DFT results

Within DFT (PBEsol), KAgSe (Cmcm) is found to have a cell volume per atom of 28.5 Å³ per atom. As measured, KAgSe (P4/nmm) has a volume of 25.84 Å³/atom (diffraction).